First-principles data

crystal & symmetry & system & theory & average volume per atom [A^3/atom] & measured \\
\hline
Ag3ZrF10 & P-3m1 & - & r2SCAN & 15 & - \\
HgBa$_2$Sb$_2$ & Ibam & - & PBE & 39 & - \\
PdPS & Cmc21 & - & r2SCAN & 19 & - \\
Pt$_3$Lu$_2$Si$_5$ & Ibam & - & r2SCAN & 17 & - \\
MnVO$_7$S & P2$_1$ & - & r²SCAN+rVV10 & 14 & - \\
VAgRb$_2$O$_4$ & Fddd & - & PBE & 22 & - \\
AlCu$_3$HfLu & P6$_3$mc & - & r2SCAN & 16 & - \\
MgKP & P2$_1$3 & - & r²SCANh & 28 & - \\
Al$_2$Cs$_2$S$_3$Br$_2$ & P-43m & - & PBE & 41 & - \\
ReCuBa$_2$O$_6$ & R3m & - & r2SCAN & 14 & - \\
Mg2Cd2SeS3 & P-4m2 & - & r2SCAN & 25 & - \\
CuBiSBr$_2$ & Cmcm & - & r²SCAN+rVV10 & 23 & - \\
Pb2SnF6 & C2/m & - & PBE & 19 & - \\
BiPrBa$_4$Se$_4$ & I4/mmm & - & PBE & 36 & - \\
Ni$_3$Ta & P4/mmm & without spin polarization & r2SCAN & 12 & Ni3Ta (Pmmn): volume 12.22 Å³/atom (diffraction) \\
Sn$_2$Mn$_5$Cr$_4$ & R-3m & - & PBEsol & 12 & - \\